Computed values

compound  space group  case  experimental value  theory  remark  highest zone-center phonon frequency [cm-1]
zinc-blende SiC  -  +0.5% biaxial strain in the (111) plane  unstrained SiC (3C (zinc blende), F-43m): highest zone-centre phonon = 797.5 cm⁻¹ (292 K, FTIR reflectance)  GGA-PBEsol  without LO-TO splitting  783
Ge3SSeTe  P3m1  -  -  PET-MAD-S 1.6 (machine-learned potential)  doubtful: it relaxed to a cell whose proportions differ from the given one's by over 8%; without LO-TO splitting  245
wurtzite InP  P63mc  -  InP (zinc blende, F-43m): highest zone-centre phonon = 302 cm⁻¹ (confocal micro-Raman)  LDA  without LO-TO splitting  336
Au1 Bi1 Cu1 Sb1  P3m1, no. 156  -  -  GGA-PBEsol  without LO-TO splitting  196
ordered TiSi0.5Ge0.5  C2/m, no. 12  +2.4% biaxial strain in the (001) plane  -  r²SCAN  without LO-TO splitting  370
As1 Cl1 Ga2  Pmn21, no. 31  -1% biaxial strain in the (001) plane  -  GGA-PBEsol  without LO-TO splitting  292
Li2 Mn3 O8 V1  C2/m, no. 12  -  -  PET-OMat-S (machine-learned potential)  without LO-TO splitting  648
As1 Cl1 Ti1  P3m1, no. 156  +1% biaxial strain in the (0001) plane, other dimensions held  -  PBE+D3(BJ)  without LO-TO splitting  317
Al4 Bi1 Sb3  Pmm2, no. 25  -  -  MACE-MPA-0 (machine-learned potential)  without LO-TO splitting  284
diamond cubic Si  Fd-3m  -  highest zone-centre phonon = 520.2 cm⁻¹ (diamond, single crystal, 298 K, Raman scattering)  MACE-MPA-0 (machine-learned potential)  without LO-TO splitting  424
rock-salt NaCl  Fm-3m  +1.5% uniaxial strain along [111]  NaCl (Fm-3m): highest zone-centre phonon = 164 cm⁻¹ (film, far-infrared transmission)  GGA-PBEsol  without LO-TO splitting  171
Ca2 O6 Rh1 V1  P4/mmm, no. 123  -  -  SevenNet-0 (machine-learned potential)  without LO-TO splitting  796